Computed values

At the r2SCAN level, Pb2SnZr3O9 [Cmmm] shows an absorption edge at α = 10 μm⁻¹ of 3.474 eV, an optical reflectivity at a wavelength of 589 nm of 20.93 %, a 589 nm refractive index of 2.687, an extinction coefficient at 589 nm of 0.000, a 193 nm refractive index of 2.405 and an extinction coefficient at 193 nm of 1.904.
According to PBEsol, Na$_{4}$Y$_{2}$ScInS$_{8}$ [C2/m] (+3% biaxial strain parallel to (100), zero out-of-plane strain) has an absorption edge at α = 10 μm⁻¹ of 2.532 eV, an optical reflectivity at a wavelength of 589 nm of 23.82 %, a 589 nm refractive index of 2.903, an extinction coefficient at 589 nm of 0.100, a 193 nm refractive index of 2.028 and an extinction coefficient at 193 nm of 1.776.
According to r2SCAN, Ba$_{2}$CoZnO$_{2}$S$_{2}$ [P3m1] (lattice fixed to that of Sr$_{2}$CoZnO$_{2}$S$_{2}$) has an absorption edge at α = 10 μm⁻¹ of 3.303 eV, an optical reflectivity at a wavelength of 589 nm of 16.59 %, a 589 nm refractive index of 2.350, an extinction coefficient at 589 nm of 0.215, a 193 nm refractive index of 2.210 and an extinction coefficient at 193 nm of 1.154.
According to PBEsol, Ti$_{3}$Si$_{4}$C$_{7}$ [R3m] (P = 4.5 GPa) has an absorption edge at α = 10 μm⁻¹ of 1.241 eV, an optical reflectivity at a wavelength of 589 nm of 36.72 %, a 589 nm refractive index of 3.858, an extinction coefficient at 589 nm of 0.886, a 193 nm refractive index of 2.455 and an extinction coefficient at 193 nm of 1.943.
At the N12-SX level, calcium stannate [P4/mbm] (lattice fixed to that of CaZrO$_{3}$) shows an absorption edge at α = 10 μm⁻¹ of 4.761 eV, an optical reflectivity at a wavelength of 589 nm of 9.893 %, a 589 nm refractive index of 1.918, an extinction coefficient at 589 nm of 0.000, a 193 nm refractive index of 2.167 and an extinction coefficient at 193 nm of 0.353.
At the PBEsol level, AgCuMgSiSe4 [I-4] shows an absorption edge at α = 10 μm⁻¹ of 1.994 eV, an optical reflectivity at a wavelength of 589 nm of 29.57 %, a 589 nm refractive index of 3.268, an extinction coefficient at 589 nm of 0.587, a 193 nm refractive index of 2.124 and an extinction coefficient at 193 nm of 2.011.
According to PBEsol, Cu$_{2}$CdSiS$_{4}$ [I$\bar{4}$2m] has an absorption edge at α = 10 μm⁻¹ of 2.371 eV, an optical reflectivity at a wavelength of 589 nm of 28.09 %, a 589 nm refractive index of 3.231, an extinction coefficient at 589 nm of 0.268, a 193 nm refractive index of 2.260 and an extinction coefficient at 193 nm of 1.817.
At the PBEsol level, NiAs-type barium oxide (-0.8% biaxial strain parallel to (11$\bar{2}$0)) shows an absorption edge at α = 10 μm⁻¹ of 3.688 eV, an optical reflectivity at a wavelength of 589 nm of 16.20 %, a 589 nm refractive index of 2.347, an extinction coefficient at 589 nm of 0.000, a 193 nm refractive index of 2.430 and an extinction coefficient at 193 nm of 1.249. Experiment gives unstrained BaO (halite type, Fm-3m) a refractive index of 1.958 (at 589 nm).
According to r2SCAN, Y$_{2}$Sc$_{2}$InN$_{5}$ [C2/m] has an absorption edge at α = 10 μm⁻¹ of 2.336 eV, an optical reflectivity at a wavelength of 589 nm of 29.85 %, a 589 nm refractive index of 3.394, an extinction coefficient at 589 nm of 0.212, a 193 nm refractive index of 2.424 and an extinction coefficient at 193 nm of 1.612.
According to B1WC, CaReF6 [R-3] (-2.4% uniaxial strain along [0001], other dimensions held) has an absorption edge at α = 10 μm⁻¹ of 7.644 eV, an optical reflectivity at a wavelength of 589 nm of 3.407 %, a 589 nm refractive index of 1.453, an extinction coefficient at 589 nm of 0.000, a 193 nm refractive index of 1.597 and an extinction coefficient at 193 nm of 0.002.
According to r2SCAN+D3(BJ), SeO2 [P42/mbc] (+4.5% shear strain between [110] and [001]) has an absorption edge at α = 10 μm⁻¹ of 4.405 eV, an optical reflectivity at a wavelength of 589 nm of 13.28 %, a 589 nm refractive index of 2.147, an extinction coefficient at 589 nm of 0.000, a 193 nm refractive index of 1.953 and an extinction coefficient at 193 nm of 1.248. As measured, unstrained SeO2 (P42/mbc) has a refractive index of 1.76 (at 589 nm).
According to HSE06, chalcopyrite silver aluminum selenide ([110] axis strained uniaxially by -0.8%) has an absorption edge at α = 10 μm⁻¹ of 3.907 eV, an optical reflectivity at a wavelength of 589 nm of 18.39 %, a 589 nm refractive index of 2.502, an extinction coefficient at 589 nm of 0.000, a 193 nm refractive index of 2.456 and an extinction coefficient at 193 nm of 1.633. When unstrained AgAlSe2 (chalcopyrite, I-42d) is measured, the refractive index is 2.47.
At the r2SCAN level, LuTiNO2 [Imma] shows an absorption edge at α = 10 μm⁻¹ of 1.957 eV, an optical reflectivity at a wavelength of 589 nm of 30.30 %, a 589 nm refractive index of 3.287, an extinction coefficient at 589 nm of 0.698, a 193 nm refractive index of 2.399 and an extinction coefficient at 193 nm of 1.276.
At the r2SCAN level, MgTiSi$_{2}$O$_{7}$ [C2] shows an absorption edge at α = 10 μm⁻¹ of 3.921 eV, an optical reflectivity at a wavelength of 589 nm of 10.52 %, a 589 nm refractive index of 1.960, an extinction coefficient at 589 nm of 0.000, a 193 nm refractive index of 2.053 and an extinction coefficient at 193 nm of 0.555.
At the PBEsol level, Al$_{2}$SiO$_{5}$ [Pnnm] (P = 8 GPa) shows an absorption edge at α = 10 μm⁻¹ of 7.170 eV, an optical reflectivity at a wavelength of 589 nm of 6.830 %, a 589 nm refractive index of 1.708, an extinction coefficient at 589 nm of 0.000, a 193 nm refractive index of 1.953 and an extinction coefficient at 193 nm of 0.070. Experiment gives Al2SiO5 (andalusite, Pnnm) at ambient pressure a refractive index of 1.638 (single crystal, at 589 nm, mean of principal indices).
At the LDA level, K$_{6}$OSe$_{2}$ [P$\bar{3}$m1] ([1$\bar{1}$00]–[0001] shear strain: +4.5%) shows an absorption edge at α = 10 μm⁻¹ of 2.720 eV, an optical reflectivity at a wavelength of 589 nm of 16.18 %, a 589 nm refractive index of 2.323, an extinction coefficient at 589 nm of 0.208, a 193 nm refractive index of 0.925 and an extinction coefficient at 193 nm of 1.165.
According to HSE06, calcite-type GaBO3 [R-3c] (on the lattice of IrBO3) has an absorption edge at α = 10 μm⁻¹ of 7.259 eV, an optical reflectivity at a wavelength of 589 nm of 7.794 %, a 589 nm refractive index of 1.775, an extinction coefficient at 589 nm of 0.000, a 193 nm refractive index of 2.044 and an extinction coefficient at 193 nm of 0.071.
According to SCAN, Be6CdHgTe8 [F-43m] has an absorption edge at α = 10 μm⁻¹ of 2.760 eV, an optical reflectivity at a wavelength of 589 nm of 27.18 %, a 589 nm refractive index of 3.171, an extinction coefficient at 589 nm of 0.145, a 193 nm refractive index of 1.540 and an extinction coefficient at 193 nm of 2.668.
At the HSEsol level, In$_{4}$AlP$_{4}$Sb [Imm2] (P = 4 GPa) shows an absorption edge at α = 10 μm⁻¹ of 2.675 eV, an optical reflectivity at a wavelength of 589 nm of 30.18 %, a 589 nm refractive index of 3.426 and an extinction coefficient at 193 nm of 2.749.
At the HSE06 level, PbMgSe2 [Pmmn] (remark: doubtful) shows an absorption edge at α = 10 μm⁻¹ of 2.150 eV and an extinction coefficient at 589 nm of 0.278.
At the TPSS level, Mg4ZnHgAs4 [P3m1] (-1.5% uniaxial strain along [0001]) shows an absorption edge at α = 10 μm⁻¹ of 1.422 eV, an optical reflectivity at a wavelength of 589 nm of 43.83 %, a 589 nm refractive index of 4.407, an extinction coefficient at 589 nm of 1.466, a 193 nm refractive index of 0.913 and an extinction coefficient at 193 nm of 2.390.
At the ωB97X level, HI$_{3}$ [P2$_{1}$/m] shows an absorption edge at α = 10 μm⁻¹ of 5.973 eV, an optical reflectivity at a wavelength of 589 nm of 9.516 %, a 589 nm refractive index of 1.892, an extinction coefficient at 589 nm of 0.000, a 193 nm refractive index of 2.269 and an extinction coefficient at 193 nm of 0.111.
At the HLE17 level, Ca$_{2}$AlTaO$_{6}$ [Fm$\bar{3}$m] shows an absorption edge at α = 10 μm⁻¹ of 4.638 eV, an optical reflectivity at a wavelength of 589 nm of 12.66 %, a 589 nm refractive index of 2.105, an extinction coefficient at 589 nm of 0.000, a 193 nm refractive index of 1.918 and an extinction coefficient at 193 nm of 0.784.
According to HSE06, Zn$_{5}$HgS$_{6}$ [P1] (lattice fixed to that of Zn$_{5}$HgSe$_{6}$) has an absorption edge at α = 10 μm⁻¹ of 3.508 eV, an optical reflectivity at a wavelength of 589 nm of 18.79 %, a 589 nm refractive index of 2.530, an extinction coefficient at 589 nm of 0.001, a 193 nm refractive index of 3.079 and an extinction coefficient at 193 nm of 1.207.
At the HSE06 level, normal spinel magnesium aluminate ([111] axis strained uniaxially by +0.75%) (remark: doubtful: the k-mesh, or the interpolation on it, may be too coarse) shows an absorption edge at α = 10 μm⁻¹ of 7.436 eV.
At the PBEsol level, Ba2BiTaO6 [R-3] (at 4 GPa) shows an absorption edge at α = 10 μm⁻¹ of 3.076 eV, an optical reflectivity at a wavelength of 589 nm of 19.57 %, a 589 nm refractive index of 2.587, an extinction coefficient at 589 nm of 0.000, a 193 nm refractive index of 1.954 and an extinction coefficient at 193 nm of 1.322.
According to LDA, CaAg2S2 [P-3m1] (at 20 GPa) has an absorption edge at α = 10 μm⁻¹ of 2.869 eV, an optical reflectivity at a wavelength of 589 nm of 27.65 %, a 589 nm refractive index of 3.191, an extinction coefficient at 589 nm of 0.279, a 193 nm refractive index of 2.006 and an extinction coefficient at 193 nm of 1.676.
According to PBEsol, ZnIn2O4 [Cmcm] has an absorption edge at α = 10 μm⁻¹ of 2.662 eV, an optical reflectivity at a wavelength of 589 nm of 18.71 %, a 589 nm refractive index of 2.488, an extinction coefficient at 589 nm of 0.277, a 193 nm refractive index of 2.331 and an extinction coefficient at 193 nm of 1.124.
According to HSE06+D3, C$_{5}$N$_{4}$ [R3c] (+1% biaxial strain parallel to (11$\bar{2}$0)) has an absorption edge at α = 10 μm⁻¹ of 7.938 eV, an optical reflectivity at a wavelength of 589 nm of 5.361 %, a 589 nm refractive index of 1.603, an extinction coefficient at 589 nm of 0.000, a 193 nm refractive index of 1.877 and an extinction coefficient at 193 nm of 0.000.
At the TASK level, kesterite copper zinc germanium sulfide [I$\bar{4}$] shows an absorption edge at α = 10 μm⁻¹ of 2.110 eV, an optical reflectivity at a wavelength of 589 nm of 28.46 %, a 589 nm refractive index of 3.216, an extinction coefficient at 589 nm of 0.454, a 193 nm refractive index of 2.355 and an extinction coefficient at 193 nm of 1.152. In experiments on it, the refractive index is 2.65 (at 886 nm, variable-angle spectroscopic ellipsometry).
According to r2SCANh, Ag$_{3}$P$_{11}$ [Cm] (+1% biaxial strain parallel to (100)) has an absorption edge at α = 10 μm⁻¹ of 2.411 eV, an optical reflectivity at a wavelength of 589 nm of 33.78 %, a 589 nm refractive index of 3.772, an extinction coefficient at 589 nm of 0.107, a 193 nm refractive index of 1.941 and an extinction coefficient at 193 nm of 2.274.
At the HSE06 level, NaLiRaSnSe$_{4}$ [I$\bar{4}$] (-0.8% biaxial strain parallel to (001)) shows an absorption edge at α = 10 μm⁻¹ of 3.574 eV, an optical reflectivity at a wavelength of 589 nm of 16.40 %, a 589 nm refractive index of 2.361, an extinction coefficient at 589 nm of 0.000, a 193 nm refractive index of 2.327 and an extinction coefficient at 193 nm of 1.622.